First-principles data

When a (010) slab of orthorhombic ZnCd2Se2S (Cmc21, #36) is calculated with r²SCAN+rVV10, the E_surf is 0.49 J m⁻².
When orthorhombic InAl2N3 (indium aluminum nitride) (Cmc21, #36) is calculated with r²SCANh, the ε(0) is 9.5.
When rhombohedral Mg2Sc3CrS8 (magnesium scandium chromium sulfide) (R-3m, #166) is calculated with r2SCAN meta-GGA, the net magnetic moment μ is 0.00 μB/atom.
We ran r²SCAN+rVV10 on Ba2Bi3 (Immm) and found that its plasma frequency ωp along a is 2.86 eV, its b-axis plasma energy ħω_p is 5.70 eV, its plasma frequency ωp along c is 1.04 eV and its plasma frequency maximized over polarization directions is 5.70 eV.
When NaCl-type manganese(II) telluride is calculated with r²SCAN+rVV10 (remark: without scattering by spins), the κL along a at room temperature (BTE, r2SCAN) is 3.20 W/m-K, the b-axis κl at room temperature obtained by solving the BTE with the r²SCAN functional is 3.20 W/m-K, the lattice thermal conductivity κL in the c direction at room temperature from the phonon BTE with the r2SCAN functional is 3.20 W/m-K, the directionally averaged lattice thermal conductivity κl at room temperature for a monoisotopic composition (Peierls–Boltzmann equation, r2SCAN) is 3.22 W/m-K and the lattice thermal conductivity along the most conductive direction at room temperature (BTE, r2SCAN) is 3.20 W/m-K. As measured, MnTe (P63/mmc) has a thermal conductivity of 0.013 W/(cm K) (298 K, stoichiometric).
When monoclinic W2SbAs3O12 (Pm, #6) is calculated with perturbation theory (r²SCAN), the electronic relative permittivity εel provided to AMSET is 4.7.
We ran r2SCAN meta-GGA on hexagonal GaV4GeC2 (P-6m2, #187) and found that its net magnetic moment μ is 0.00 μB/atom.
When monoclinic MnWO4 (manganese(II) tungstate) (P2/c, #13) is calculated with r²SCAN+U, the volume per atom is 11.6 Å³/atom. In the lab, MnWO4 (P2/c) shows a volume of 11.58 Å³/atom (diffraction).
We ran r²SCAN+U on monoclinic VO2 (vanadium dioxide) (C2, #5) and found that its αV/3 (r2SCAN+U, full QHA, 300 K) is 1.3 ppm/°C and its fraction of the positive contribution to thermal expansion canceled by modes with negative Grüneisen parameters at room temperature (r2SCAN+U) is 50 %. Experimentally, VO2 (monoclinic, low-temperature, P21/c) has a linear thermal expansion coefficient of 6.4 10⁻⁶/K (290 to 335 K, average over directions).
We ran HSE06 hybrid DFT on chalcopyrite AGSe and found that its E_f is -0.58 eV atom⁻¹. Experimentally, it has a formation enthalpy of -239.4 kJ/mol, or -0.6203 eV/atom (298 K, EMF).
We ran r²SCAN+rVV10 on olivine-type Mg2SiSe4 and found that its volume per atom is 23.1 Å³/atom.
When monoclinic Ba2ZnO3 (barium zinc oxide) (C2/c, #15) is calculated with HSE06 hybrid DFT, the calculated energy gap is 4.48 eV.
When Sr4Cu2O7 (P21/c) is calculated with HSE06, of the electrons alone, at long wavelengths, the optical anisotropy Δn is 0.078 and the refractive index (RI) is 2.181.
When a (100) slab of monoclinic Sc5Tc intermetallic (C2/m, #12) is calculated with r2SCAN meta-GGA, the WF is 2.88 eV.
When a (01-12) slab of rhombohedral MgHfO3 (magnesium hafnate) (R3c, #161) is calculated with r2SCAN meta-GGA (remark: may be polar), the E_surf is 1.95 J m⁻².
We ran r2SCAN meta-GGA on BiAsO4 (I41/a) and found that its volume per atom is 12.7 Å³/atom. As measured, it has a volume of 12.58 Å³/atom (diffraction).
We ran r2SCAN meta-GGA on monoclinic Cd4GeSe6 (Cc, #9) and found that its lattice thermal conductivity along the most conductive direction at room temperature (BTE, r2SCAN) is 1.03 W/m-K.
When cubic KEuIrH6 (potassium europium iridium hydride) (F-43m, #216) is calculated with r2SCAN meta-GGA, the bulk modulus K is 39 GPa.
We ran r²SCAN's bands fitted to HSE06's (with spin-orbit coupling) on rhombohedral ordered Mg0.5Zn0.5Te0.5Se0.5 (R3m, #160) and found that its input bandgap (HSE06+SOC) is 2.36 eV.
When grossular (Al2Ca3Si3O12) is calculated with HSE06 hybrid DFT, the calculated Eg^dir is 7.13 eV.
When hexagonal ThMg3 intermetallic (P63/mmc, #194) is calculated with r2SCAN meta-GGA, the net magnetic moment μ is 0.00 μB/atom.
When orthorhombic Sc3Ga3Al intermetallic (Cmcm, #63) is calculated with r2SCAN meta-GGA, the ρ(300 K) is 53.6 μΩ-cm.
When cubic CsAu3Te3 (cesium gold telluride) (Pm-3n, #223) is calculated with r²SCAN, for the best-conducting or the mean polarisation (remark: above a zero of ε1 at 0.84 eV that is too damped to count), the lowest plasmon energy (best-conducting or mean polarization) is 10.14 eV.
When orthorhombic La3GaO6 (lanthanum gallium oxide) (Cmc21, #36) (temperature: 300, bands: hse06, doping: 19) is calculated with Boltzmann transport at a constant relaxation time (r²SCAN's bands fitted to HSE06's, with spin-orbit coupling), the thermoelectric power from the band structure alone for 10¹⁹ electrons/cm³ at room temperature is -225 μV K⁻¹, the conductivity effective mass m*c for 10¹⁹ cm⁻³ n-type doping at room temperature is 0.59 m_e, the n-type complexity factor Nv*K* at room temperature and n = 10¹⁹ cm⁻³ is 0.9, the maximum n-type power factor at room temperature (τ = 10 fs) is 2.9 μW/(cm K²), the peak thermoelectric power factor (PF) for electrons along the most favorable axis at room temperature with a constant relaxation time of 10 fs is 3.5 μW/(cm K²) and the n-type PF_best/PF_worst at room temperature and the optimal doping for the best axis is 1.6.